Calculated properties

ScAlO3 (R3c, no. 161) | SevenNet-l3i5 (machine-learned potential) | bulk modulus B0: 185 GPa; vs experiment: ScAlO3 (GdFeO3-type perovskite, Pnma): bulk modulus 218 GPa (isothermal, from high-pressure compression)
Ga7N2P3As2 (Cm, no. 8) | DFT (PBEsol) | harmonic mean of the directional hole effective masses: 0.134 m0
Hf2WTaO8 (Cmmm, no. 65) | DFT-LDA | mass density: 10.02 g/cm3 | average nearest-neighbor distance: 2.019 Å | lattice parameter a: 6.720 Å | b lattice parameter: 6.864 Å | c-axis length: 6.104 Å
TiSiC2 (P63mc, no. 186) | MACE-MPA-0 (machine-learned potential) | C44: 52.74 GPa | Poisson's ratio (Voigt–Reuss–Hill average): 0.340 | polycrystalline longitudinal sound velocity: 8.411 km/s | shear sound speed (polycrystalline): 4.146 km/s | Debye temperature from elastic wave velocities: 607.8 K
LiPF6 (R-3, no. 148) | DFT (PBE) | lattice parameter a: 5.066 Å | c-axis length: 12.82 Å | mass density: 2.656 g/cm3 | average nearest-neighbor distance: 1.688 Å | shortest bond length from P to its first coordination sphere: 1.633 Å | longest P bond length in the first coordination shell: 1.633 Å; vs experiment: a = 4.932, c = 12.658 Å (single crystal, single-crystal XRD), density 2.84 g/cm³
InAlSe3 (R32, no. 155) | SevenNet-l3i5 (machine-learned potential) | bulk modulus B0: 65 GPa
MnGa (P213, no. 198) | DFT-LDA | near-Fermi-level density of states (DOS, window half-width ≈ 0.2 eV): 0.851 states/eV per atom | spin polarisation of the electronic states near the Fermi level: -42.98 % | largest local magnetic moment (spin contribution): 3.024 μB
CaRu2P2 (I4/mmm), on the lattice of CaFe2P2 | revPBE | near-Fermi-level density of states (DOS, window half-width ≈ 0.2 eV): 0.425 states/eV per atom
cubic perovskite PbTiO3, starting from the Pm-3m structure | rVV10 (remark: doubtful: it includes the strain energy of another functional's geometry) | energy relative to the I4/m phase: -9.79 meV per atom
Al3Ta3N8 (Pm) | SevenNet-l3i5 (machine-learned potential) | min. optical phonon freq. at Γ (imag. as negative): 67.83 cm^-1
AgAuF4 (I4/mcm) | DFT (PBE) | mean atomic volume: 15.9 Å³ per atom; vs experiment: volume 15.12 Å³/atom (diffraction)
SrCaSi (Pnma, no. 62) | PET-MAD-S 1.6 (machine-learned potential) | mean atomic volume: 30.2 Å³ per atom; vs experiment: volume 30.63 Å³/atom (diffraction)
Sr2TiSnO6 (P4/mmm, no. 123), +2.25% shear, axes [001] and [100] | DFT (PBEsol) | strain energy Es: 1.908 meV per atom | τ_shear: 2.158 GPa
Cd2Mn2PAs (P4mm, no. 99) | DFT (PBEsol) | near-Fermi-level density of states (DOS, window half-width ≈ 0.2 eV): 0.753 states/eV per atom | largest local magnetic moment (spin contribution): 2.833 μB
Zn3Ga2O6 (R3m, no. 160), +2% (0001) biaxial strain, out-of-plane dimension fixed | PBE+D3(BJ) | calculated direct gap Eg,dir: 0.780 eV
Pb3SiGe4 (P3m1, no. 156) | SevenNet-0 (machine-learned potential) | mean atomic volume: 28.0 Å³ per atom
Ni4MgSi (P-6m2) | SevenNet-l3i5 (machine-learned potential) | bulk modulus B0: 175 GPa
FeCoW2O8 (P2, no. 3), biaxially strained by +3% in the (001) plane | MACE-MPA-0 (machine-learned potential) | mean atomic volume: 12.3 Å³ per atom
InBAsSb (R3m, no. 160) | DFT (PBE) | bulk modulus B0: 62 GPa
WSeTe (P-6m2, no. 187) | PBE+D3(BJ) | polycrystalline shear modulus in the Voigt-Reuss-Hill approximation: 44.39 GPa | E_VRH: 104.6 GPa | C11: 173.9 GPa | C12: 29.83 GPa | C13: 14.70 GPa
ScTeCl, sheet, in-plane εxx = εyy = +3% | HSEsol (remark: doubtful) | ionisation energy: 5.26 eV
In2S3 (R-3m, no. 166), biaxially strained by +0.75% in the (0001) plane | PBE+D3(BJ) | strain perpendicular to the (0001) plane: -0.666 %
BaPbTi2O6 (Amm2, no. 38), at 3 GPa | DFT (PBEsol) | mean atomic volume: 12.3 Å³ per atom
Ti3NbSi2Pb2 (Pmmm, no. 47), at 16 GPa | r2SCAN meta-GGA | mean atomic volume: 16.3 Å³ per atom